Simulation summary

- rhombohedral KNi₂O₄ (R3̄m): r2SCAN meta-GGA volume 12.5 Å³ per atom
- B5C2N5 (Amm2): r2SCANh volume 9.4 Å³ per atom
- tetragonal K₂FeGeTe₄ (I4̄2m): r2SCAN meta-GGA volume 32.8 Å³ per atom
- tetragonal CsCoF₄ (P4/mmm): r2SCAN+U volume 16.5 Å³ per atom [measured: CsCoF4 (I-4c2): volume = 16.57 Å³/atom (diffraction)]
- tetragonal Cs₄TaSbCl₁₂ (P4/mmm): r2SCAN+rVV10 volume 30.6 Å³ per atom
- tetragonal CoF₄ (I4/m): r2SCAN+U volume 12.6 Å³ per atom
- orthorhombic CsAgHgSe₂ (Cmme): r2SCAN meta-GGA volume 29.7 Å³ per atom
- iridarsenite (IrAs₂): r2SCAN meta-GGA volume 17.6 Å³ per atom [measured: volume = 17.34 Å³/atom (diffraction)]